DFT results

Calculations on BaSrMn2O6 (space group P-6m2) (-1.2% uniaxial strain along [1-100]) with LDA+U (remark: not the ground state) yield a largest on-site spin moment of 2.997 μ_B.

With DFT (r2SCAN), we obtain for Co2Cs2P2O7 (space group No. 44) a largest on-site spin moment of 2.570 μ_B.

Calculations on an ultrathin sheet of Cr3InO4Cl4 (+1.5% equibiaxial in-plane strain) with hybrid DFT (HSE06) yield a largest on-site spin moment of 2.929 μ_B.

Calculations on Sc2FeSe4 (space group Fd-3m) with DFT (PBE) yield a largest on-site spin moment of 3.218 μ_B.

Calculations on TiRu2NbO8 (titanium ruthenium niobium oxide) (space group No. 65) with DFT (PBEsol) (remark: doubtful: differences from other cells or methods may come from unequal k-meshes, smearings or other settings) yield a largest on-site spin moment of 0.506 μ_B.

Calculations on La2CoMnO6 (space group P21/c) with DFT (r2SCAN) yield a largest on-site spin moment of 3.050 μ_B.

Calculations on Ba2Fe3As4 (space group Ibam) with DFT (PBE) yield a largest on-site spin moment of 1.960 μ_B.

With DFT (r2SCAN), we obtain for BeFe5O8 (beryllium iron oxide) (space group No. 216) a largest on-site spin moment of 3.980 μ_B.

Calculations on a sheet of Fe2SbPSe6 with r2SCAN+rVV10 yield a largest on-site spin moment of 1.146 μ_B.

With DFT (PBE), we obtain for corundum vanadium sesquioxide a largest on-site spin moment of 0.917 μ_B. Experiment gives it an ordered moment of 1.2 μB (for V).

Calculations on CdNiO2 (cadmium nickel oxide) (space group No. 166) (biaxially strained by +1.2% in the (0001) plane) with DFT (PBE) yield a largest on-site spin moment of 1.508 μ_B, a ΔE vs. the undeformed cell of 1.950 meV atom⁻¹ and a ⟨σ∥⟩ (tension positive) of 2.417 GPa.

Calculations on Cs2Cr2V2O9 (cesium chromium vanadium oxide) (space group No. 1) with DFT (r2SCAN) yield a largest on-site spin moment of 2.890 μ_B.

With DFT (PBEsol), we obtain for TiFeO3 (titanium iron oxide) (space group No. 161) a largest on-site spin moment of 3.372 μ_B. Experimentally, TiFeO3 (R-3) has an ordered moment of 4 μB (for Fe, approximate, neutron diffraction).

Calculations on CaCu5-type Co5Y with DFT (LDA) (remark: doubtful: the smearing may have much effect on the result) yield a largest on-site spin moment of 1.397 μ_B. When Co5Y (P6/mmm) is measured, the ordered moment is 1.72 μB (for Co, polarized neutron diffraction).

Calculations on FeCl3 (space group Pm-3m) with DFT (PBE) yield a largest on-site spin moment of 3.599 μ_B. As measured, FeCl3 (rhombohedral) has an ordered moment of 4.3 μB (for Fe, neutron diffraction).

Calculations on CrAsPO7 (space group No. 4) with DFT (r2SCAN) yield a largest on-site spin moment of 2.100 μ_B.

Calculations on cubic NbEuO3 with DFT (r2SCAN) yield a largest on-site spin moment of 6.550 μ_B.

With WC, we obtain for Ca2FeTaO6 (space group P4/mmm) (remark: doubtful) a largest on-site spin moment of 2.735 μ_B.

With HSEsol, we obtain for iron(II,III) oxide (space group No. 216) a largest on-site spin moment of 3.802 μ_B. When Fe3O4 (Fd-3m) is measured, the ordered moment is 4 μB (powder, for Fe, 298 K, A (tetrahedral) site, room temperature uncertain).

Calculations on Ca3CoNiO6 (calcium cobalt nickel oxide) (space group No. 167) with PBE+U yield a largest on-site spin moment of 1.770 μ_B.

Calculations on an ultrathin sheet of cobalt chloride (uniaxial strain εyy = +0.5%, y in-plane and ⊥ shortest lattice vector) with DFT (PBE) yield a largest on-site spin moment of 2.467 μ_B, a ΔE vs. the undeformed cell of -0.193 meV atom⁻¹ and a σ2D (uniaxial, tensile positive) of 0.186 N/m.

Calculations on CdCuV2O7 (cadmium copper vanadium oxide) (space group No. 5) with DFT (PBEsol) (remark: doubtful: the run may have ended in a false, metastable or unconverged electronic or spin state) yield a largest on-site spin moment of 0.000 μ_B.

With DFT (r2SCAN), we obtain for KNiGaF6 (potassium nickel gallium fluoride) (space group No. 74) a largest on-site spin moment of 1.760 μ_B.

With DFT (PBE), we obtain for VFeP2S6 (space group C2) (at 4 GPa) a largest on-site spin moment of 2.893 μ_B.